Computed values

Task: estimate the GGA-PBEsol result for a (100) slab of orthorhombic PdSi (d_slab = 16.6 Å).
Answer: DOS within ~0.2 eV of EF 0.352 states/eV per atom

Task: estimate the GGA-PBEsol result for a (110) slab of Rb4HCl3 [P4/mmm] (d_slab = 6.5 Å).
Answer: ionization energy 3.96 eV

Task: estimate the r2SCAN meta-GGA result for a (010) slab of AlH3 [Pnnm] (d_slab = 7.4 Å) (remark: doubtful: it includes the strain energy of another functional's geometry).
Answer: surface energy γ 0.35 J m⁻²

Q: What does PBE+D3(BJ) give for a sheet of SnPtSe4 [C2/c] (1 layer)?
A: The formation enthalpy is -0.28 eV per atom.

Q: What does r²SCAN+D3(BJ) give for a neutral vacancy on the molybdenum sublattice (next to 3 S and 3 Se) in Mo2S2SeTe [P3m1] (24-site supercell, all Δμ = 0 relative to the elemental phases)?
A: The defect formation enthalpy ΔHf is 5.95 eV.

Task: estimate the r2SCAN meta-GGA result for Sc2Pb4NbBiO12 [Pmm2].
Answer: formation enthalpy -2.16 eV per atom

Q: What does PBE+D3(BJ) give for a sheet of SnO [Pmn2_1] (4-layer-thick film)?
A: The ionization energy is 4.88 eV.
Experimentally, SnO (P4/nmm) has an ionisation energy of 4.65 eV (film, p-type, measured in air, photoelectron spectroscopy in air).

Q: What does PET-OMat-S (machine-learned potential) give for a neutral vacancy on the tantalum sublattice in D022 TaAl3 (in the tantalum-rich limit, using a cell of 36 atoms)?
A: The defect formation enthalpy ΔHf is 1.94 eV.

Q: What does PET-OMAD-S (machine-learned potential) give for B20 RhGe [P213]?
A: The formation enthalpy is -0.57 eV per atom.
As measured, RhGe (Pnma) has a formation enthalpy of -113.8 kJ/mol (direct synthesis calorimetry).

Task: estimate the r²SCAN+D3(BJ) result for a neutral vacancy on the aluminum sublattice in In2GaAlP4 [I-4] (32-site supercell, all Δμ = 0 relative to the elemental phases) (remark: doubtful: it includes the strain energy of another functional's geometry).
Answer: defect formation enthalpy ΔHf 5.52 eV

Q: What does r2SCAN meta-GGA give for a (11-20) slab of SnHfGe2 [R3m] (d_slab = 13.0 Å) (remark: doubtful: the cells may differ in a second way, such as a distortion that only some of them made, so their differences needn't come from the stated change)?
A: The DOS within ~0.2 eV of EF is 0.420 states/eV per atom.

Task: estimate the GGA-PBE result for Cs2CdHgBr6 [P-3m1].
Answer: volume per atom 37.9 A^3/atom

Task: estimate the r2SCAN meta-GGA result for indium incorporated on the silver sublattice in AgCu5Sn2 [Pmm2] (1 of 4 replaced) (remark: doubtful).
Answer: ΔE_sub 0.34 eV

Q: What does GGA-PBEsol give for Au substituting for Co in HfCoNiSi2 [I-4m2] (11.1% Au) (remark: doubtful)?
A: The net spin magnetic moment per cell is 3.578 μB.

Q: What does PET-MAD-S 1.6 (machine-learned potential) give for WMoC [P3m1]?
A: The polycrystalline shear modulus in the Voigt-Reuss-Hill approximation is 125.4 GPa, the Young's modulus E in the Hill approximation is 328.7 GPa, the C11 is 460.8 GPa, the C12 is 189.8 GPa, the C13 is 205.5 GPa and the C33 is 475.1 GPa.

Q: What does GGA-PBE give for a (001) slab of marcasite FeTe2 (d_slab = 9.7 Å) (remark: doubtful)?
A: The surface energy γ is 0.94 J m⁻².

Q: What does GGA-PBE give for arsenic incorporated on the tellurium sublattice in ordered Cd0.25Hg0.75Te [P-43m] (with 25% arsenic)?
A: The computed HOMO-LUMO energy gap ΔEHL is 0.000 eV.

Q: What does GGA-PBE give for Cd substituting for Na in NaCu3TiSe4 [P-43m] (1 in 4)?
A: The computed maximum gap around the Fermi energy is 0.720 eV and the computed HOMO-LUMO energy gap ΔEHL is 0.082 eV.

Task: estimate the DFT-LDA result for a (10-10) slab of wurtzite InSb (d_slab = 8.0 Å).
Answer: electron affinity 4.10 eV
Experiment gives InSb (F-43m) an electron affinity of 4.59 eV.

Task: estimate the GGA-PBEsol result for a (11-20) slab of CdHgSSe [R3m] (d_slab = 6.4 Å).
Answer: ionization energy 5.57 eV

Q: What does GGA-PBEsol give for the (100) surface of ZrTiO4 [Pmma] (7.8 Å film)?
A: The electron affinity is 4.31 eV.

Q: What does PET-OMat-S (machine-learned potential) give for a (11-20) slab of InGaAsSb [R3m] (d_slab = 4.3 Å)?
A: The surface energy γ is 0.27 J m⁻².

Task: estimate the RPBE result for a (0001) slab of alpha-Zr [P6_3/mmc] (d_slab = 15.4 Å).
Answer: work function 4.07 eV
In experiments on Zr (P63/mmc), the work function is 4.05 eV (thermionic).

Q: What does revPBE give for a (001) slab of bcc In (d_slab = 11.5 Å) (remark: doubtful: it includes the strain energy of another functional's geometry)?
A: The surface energy γ is 0.31 J m⁻².
In the lab, In (I4/mmm) shows a mean surface energy of 0.6 J/m².